Simulation summary

| formula | space group | system | observed | functional | remark | result |
|---|---|---|---|---|---|---|
| wurtzite BeSe | P63mc | - | BeSe (F-43m): electronic permittivity 6.1 | PBEsol | - | lowest optical phonon at the zone centre (negative if imaginary) 94.86 cm⁻¹; mean electronic relative permittivity 6.122 |
| Co1 Mn1 Ni1 Pd1 | #25 | (010)-plane biaxial strain: +2% | - | WC | - | density of states within about 0.2 eV of the Fermi level 0.855 states/eV per atom; mean Fermi velocity 2.585 10⁵ m/s; spin polarisation near the Fermi level -46.46 %; largest spin moment on one atom 3.300 μB |
| Se2 W1 | #194 | lattice fixed to that of WS2 | Se2 W1 (2H, P63/mmc): C33 52.1 GPa (few layers, 300 K, Raman spectroscopy with linear chain analysis), C44 18.6 GPa (few layers, 300 K, Raman spectroscopy with linear chain analysis) | rVV10 | - | elastic constant C33 173.4 GPa; elastic constant C44 44.74 GPa; Poisson's ratio (Hill average) 0.251 |
| ordered TaAs0.5P0.5 | #44 | -0.5% [010] uniaxial strain | - | r2SCAN+rVV10 | - | density of states within about 0.2 eV of the Fermi level 0.125 states/eV per atom |
| Cd2 Mg1 O6 Zn3 | #156 | - | - | PBE | - | computed smallest direct gap 0.288 eV |
| ordered Ga0.5Al1.5O3 | #148 | ordered R-3 structure with 12% unlike-atom pairs | - | revPBE+D3(BJ) | doubtful: it includes the strain energy of another functional's geometry | energy relative to the R3 order 1.531 meV/atom |
| Ni3 Sb1 Sn3 | #8 | - | - | PET-OMat-S (machine-learned potential) | - | volume 18.3 Å³ per atom |
| ordered Si0.5Ge0.5 | #164 | (0001)-plane biaxial strain: -1.2% | - | Tersoff (force field) | - | lowest optical phonon at the zone centre (negative if imaginary) 87.60 cm⁻¹ |
| ordered AlSe0.5S0.5 | - | freestanding sheet | - | r2SCAN | - | ionization potential 6.18 eV |
| Cu1 K1 S3 Zr1 | #63 | (100)-plane biaxial strain: +2% | - | CHGNet 0.3.0 (machine-learned potential) | - | energy relative to the unstrained cell 3.363 meV/atom; mean in-plane stress, positive in tension 1.133 GPa |
| MgZnO2 | P-3m1 | - | - | rigid-ion Morse (force field) | without LO-TO splitting | highest zone-center phonon frequency 720 cm⁻¹ |
| CoAgCu | P3m1 | -3% biaxial strain in the (0001) plane | - | PBEsol | - | net magnetic moment 0.00 μB per atom |
| Fe1 Ni2 Pt1 | #166 | -1% [0001] uniaxial strain | - | PBEsol | - | lattice constant a 2.614 Å; lattice constant c 24.39 Å; density 12.71 g/cm³; mean distance to the nearest neighbour 2.475 Å; shortest distance from Ni to its first shell of neighbours 2.429 Å; longest distance from Ni to its first shell of neighbours 2.636 Å |
| ordered In0.5GaAl0.5O3 | #146 | - | - | SevenNet-0 (machine-learned potential) | - | volume 10.4 Å³ per atom |
| Ba1 Co2 P2 | #139 | - | - | PBEsol | - | net magnetic moment 0.13 μB per atom |
| Cl2 N2 Ni1 Zn1 | #38 | - | - | LDA | doubtful: it includes the strain energy of another functional's geometry | formation energy 0.08 eV per atom |